Computed values

orthorhombic ordered AuBr0.5I0.5 (space group Amm2, No. 38) by PBE+D3 → calculated band gap 0.0 eV
germanium monoselenide, nanosheet by DFT (LDA) → calculated band gap 1.1 eV
orthorhombic ordered Mg0.5Cd0.5F2 (space group Cmmm, No. 65), +1.5% (010) biaxial strain by DFT-HSE06 → calculated band gap 6.3 eV
α-gallium(III) nitride, under uniaxial strain of -1% in the [11-20] direction by HSE06@PBE → calculated band gap 2.9 eV [experiment: unstrained GaN (hexagonal, P63mc): band gap 3.44 eV (298 K)]
tetragonal NbW2Mo (space group P4mm, No. 99) by WC → calculated band gap 0.0 eV
orthorhombic ordered Ge0.5Si0.5O2 (space group Cmmm, No. 65) by r²SCAN+rVV10 → calculated band gap 3.8 eV
hexagonal AlB3N4 (space group P-6m2, No. 187), at 8 gigapascals by DFT (LDA) → calculated band gap 3.2 eV
rhombohedral BaPb2C2O6F2 (space group R-3m, No. 166), -1.5% (10-10) biaxial strain by HSE06@PBE → calculated band gap 5.2 eV
tetragonal cesium lead trichloride (space group I4/mcm, No. 140) by GLLB-SC → calculated band gap 4.1 eV
rhombohedral Hf2AuAl3 (space group R-3m, No. 166), +1.2% (11-20) biaxial strain by DFT-PBEsol → calculated band gap 0.0 eV
TiSi2O6 (space group C2), +1% biaxial strain in the (100) plane, other dimensions held by DFT-PBEsol → calculated band gap 4.2 eV
monoclinic ordered GeS0.25Se1.75 (space group C2, No. 5) by HSE06@PBE → calculated band gap 2.6 eV
hexagonal ordered W0.5Mo0.5N (space group P63/mmc, No. 194), biaxially strained by +1.6% in the (0001) plane, cell otherwise fixed by DFT-PBE → calculated band gap 0.0 eV
orthorhombic TiWAl2 (space group Pmmm, No. 47), +4.5% shear deformation between [001] and [010] by DFT-PBEsol → calculated band gap 0.0 eV
orthorhombic TaCuAl (space group Amm2, No. 38), at 6 gigapascals by AM05 → calculated band gap 0.0 eV
tetragonal cuprous sulfide (space group I41/amd, No. 141), +2.25% (001) biaxial strain by DFT-PBEsol → calculated band gap 0.0 eV [experiment: Cu2S (P21/c): band gap 1.2 eV (p-type)]
cubic MgPb2TeO6, +0.75% (001) biaxial strain by B3LYP (remark: doubtful: the step to a band edge, which was taken from another method's bands, may not hold here) → calculated band gap 4.4 eV
hexagonal ordered W0.5Mo0.5SSe (space group P-6m2, No. 187) by HSE06@PBE → calculated band gap 1.2 eV [experiment: W0.5Mo0.5SSe (alloy, P63/mmc): optical gap 1.74 eV (nanostructure, UV-Vis absorbance)]
rock-salt calcium sulphide, +6.75% shear deformation between [110] and [001] by B3PW91 → calculated band gap 4.1 eV [experiment: unstrained CaS (NaCl structure, Fm-3m): band gap 4.43 eV (2 K, indirect, X-Gamma)]
orthorhombic sodium antimonide (space group Pmm2, No. 25), under uniaxial strain of +2.4% in the [010] direction by DFT-PBEsol → calculated band gap 0.0 eV [experiment: Na3Sb (hexagonal, P63/mmc): band gap 1.1 eV (n-type photocathode)]
trigonal In3PAsSb (space group P3m1, No. 156) by DFT-r2SCAN → calculated band gap 0.0 eV
monoclinic dimolybdenum trisulfide (space group P21/m, No. 11) by DFT-PBE → calculated band gap 0.0 eV
cubic Ca2SnZrO6 (space group Fm-3m, No. 225), at 5 gigapascals by PBE0@PBE → calculated band gap 6.4 eV
monoclinic ordered Hf0.5Zr0.5O2 (space group P21/m, No. 11), -1.6% (001) biaxial strain by DFT-PBEsol → calculated band gap 4.1 eV
monoclinic BiSb3Se2Te4 (space group Pm, No. 6) by GW (G0W0 from PBE) (remark: doubtful: the step to a band edge, which was taken from another method's bands, may not hold here) → calculated band gap 0.0 eV
tetragonal YScN2 (space group P4/mmm, No. 123), under uniaxial strain of +1% in the [110] direction by DFT-PBE → calculated band gap 0.0 eV
tetragonal LaRu2P2 (space group I4/mmm, No. 139) by BLYP → calculated band gap 0.0 eV [experiment: band gap 0 eV (a metal, no gap)]
trigonal Hg3SeTe2 (space group P3m1, No. 156), under uniaxial strain of -1.2% in the [0001] direction by DFT-HSE06 → calculated band gap 0.0 eV
monoclinic InGaS3 (space group Cm, No. 8) by HSE06@PBE → calculated band gap 1.9 eV [experiment: InGaS3 (P61): band gap 2.73 eV (imaging spectroscopic ellipsometry)]
Hf2Zr2SnS10 (space group R-3m) by DFT (LDA) → calculated band gap 0.0 eV
orthorhombic gallium niobate (space group Pmc21, No. 26) by HSE06@PBE → calculated band gap 4.3 eV
rhombohedral ScGaSe2Te (space group R3m, No. 160), keeping the AsGaSe2Te lattice by PBE+D3(BJ) (remark: doubtful: the gap is so narrow that the bands may be crossed or inverted) → calculated band gap 0.1 eV